crystal, symmetry, system, theory, remark, result, expt.
trigonal lanthanum yttrium oxide, "P3m1, No. 156", uniaxial [0001] strain of +1.5%, GGA-PBEsol, -, lowest zone-center optical phonon frequency (negative if imaginary) 116.8 1/cm, -
pyrochlore yttrium pyrogermanate, "Fd-3m, No. 227", uniaxial [111] strain of +1.2%, GGA-PBE, -, conduction-band effective mass 0.31 mₑ, -
MoReS4, -, "2D sheet, +0.8% equibiaxial in-plane strain", MACE-MPA-0 (machine-learned potential), -, energy relative to the unstrained structure 2.424 meV atom⁻¹; average in-plane stress (tensile positive) 1.580 N/m, -
MgLa6In, P4/mmm, -, GGA-PBE, -, calculated energy band gap 0.00 eV, -
monoclinic InGa3O6, "Cm, No. 8", -2.4% isotropic strain within the (100) plane, HSE06@PBE, -, calculated energy band gap 3.28 eV, (In0.25Ga0.75)2O3 (alloy): band gap 4.55 eV (PLD film)
orthorhombic Zn4Te2SSe, "Amm2, No. 38", under an applied pressure of 2 GPa, PET-OMat-S+D3(BJ) (machine-learned potential), -, cell volume per atom 23.7 A^3/atom, -
cubic CoNiAl, "F-43m, No. 216", -, SevenNet-0 (machine-learned potential), without LO-TO splitting, maximum zone-center phonon frequency (no LO-TO splitting) 311 1/cm, -
NiCu2Al, F-43m, -, GGA-PBE, -, DOS within ~0.2 eV of EF 0.413 states/eV per atom; average vF 7.959 10⁵ m/s; ħω_p (directional average) 7.682 eV; orientation-averaged ρλ product 6.868 10⁻¹⁶ Ω m²; GH 36.64 GPa; VRH-averaged elastic modulus E 101.5 GPa, -
cubic tin disulfide, "Fd-3m, No. 227", -, TPSS, -, calculated minimum direct band gap 1.403 eV, SnS2 (P-3m1): smallest direct gap 2.88 eV (optical measurement)
Hf2Sn2S3Se5, -, 2D sheet, GGA-PBE, doubtful: it includes the strain energy of another functional's geometry, E_f -0.89 eV per atom, -
monoclinic HfZrSn2Se8, "C2, No. 5", -3% isotropic strain within the (010) plane, HSE06@PBE, "doubtful: the step to a band edge, which was taken from another method's bands, may not hold here", calculated minimum direct band gap 1.619 eV, -
willemite-II silicon nitride, -, under an applied pressure of 15 GPa, GGA-PBEsol, -, cell volume per atom 9.1 A^3/atom, Si3N4 (P63/m) at ambient pressure: volume 10.42 Å³/atom (diffraction)
monoclinic ZrSnSi2O8, "Pm, No. 6", -, rigid-ion Morse (force field), without LO-TO splitting, maximum zone-center phonon frequency (no LO-TO splitting) 961 1/cm, -
CrGeTe3, -, sheet, GGA-PBEsol, -, net spin moment 0.60 μB/atom, -
BiSbSe2Te, R3m, -, r²SCAN+D3(BJ), doubtful: it includes the strain energy of another functional's geometry, E_f -0.26 eV per atom, -
trigonal Mo4SeTe7, "P3m1, No. 156", -, rev-vdW-DF2, doubtful, conduction-band effective mass 0.56 mₑ, -
Ba2TiSnO6, Amm2, +2.4% uniaxial strain along [100], GGA-PBEsol, -, "energy relative to the unstrained structure 5.098 meV atom⁻¹; uniaxial stress (+ tensile, − compressive) 5.117 GPa", -
trigonal Ru2NiGe2Si, "P3m1, No. 156", -, r²SCAN, -, DOS within ~0.2 eV of EF 0.895 states/eV per atom, -
rhombohedral InGaSe2, "R3m, No. 160", -, MACE-MPA-0+D3(BJ) (machine-learned potential), -, lowest zone-center optical phonon frequency (negative if imaginary) 51.69 1/cm, -
calcite-type SrCO3, R-3c, -, GGA-PBEsol, -, cell volume per atom 14.3 A^3/atom, SrCO3 (Pnma): volume 12.95 Å³/atom (diffraction)
SnSi3O8, C2/m, +3% shear strain between [100] and [010], LDA, -, calculated minimum direct band gap 2.800 eV, -
Pb2HfZrO6, P4/mmm, -, LDA (VWN), -, calculated minimum direct band gap 2.349 eV, -
rhombohedral Re4As6S3, "R3m, No. 160", "+2% [11-20] uniaxial strain, lateral dimensions fixed", MACE-MPA-0 (machine-learned potential), -, "energy relative to the unstrained structure 3.797 meV atom⁻¹; uniaxial stress (+ tensile, − compressive) 3.040 GPa", -
trigonal YScGaN3, "P3m1, No. 156", -, GW (G₀W₀@LDA), -, calculated minimum direct band gap 2.813 eV, -
rhombohedral Ba2BiTaO6, "R-3, No. 148", -, SevenNet-0+D3(BJ) (machine-learned potential), -, lowest zone-center optical phonon frequency (negative if imaginary) 27.97 1/cm, -
orthorhombic Sr2SnS4, "Ama2, No. 40", uniaxial [100] strain of -2%, GGA-PBEsol, -, cell volume per atom 26.1 A^3/atom, unstrained Sr2SnS4 (Ama2): volume 26.61 Å³/atom (diffraction)
monoclinic TaVO5, "P21/m, No. 11", +1.2% isotropic strain within the (001) plane, PBE+D3(BJ), doubtful, conduction-band effective mass 1.76 mₑ, -
cubic Ca4Te3Se, "Pm-3m, No. 221", -, HSE, -, calculated energy band gap 2.48 eV, -
monoclinic HfZrV2Si4, "Pm, No. 6", -, LDA, -, cell volume per atom 14.6 A^3/atom, -
orthorhombic HgZnSTe, "Pmm2, No. 25", -0.8% isotropic strain within the (001) plane, GGA-PBE, -, a 4.196 Å; unit-cell edge length b 4.298 Å; c-axis length 6.170 Å; density ρ 6.353 g/cm³; nearest-neighbor distance averaged over all atoms 2.533 Å; shortest bond length from Te to its first coordination sphere 2.648 Å, -
rock salt lanthanum nitride, -, -, LDA, -, cell volume per atom 18.0 A^3/atom, volume 18.30 Å³/atom (diffraction)
rhombohedral Sb3AsSe3, "R3m, No. 160", -, r²SCAN+rVV10, -, directional harmonic mean hole mass ⟨1/mh*⟩⁻¹ 0.924 mₑ, -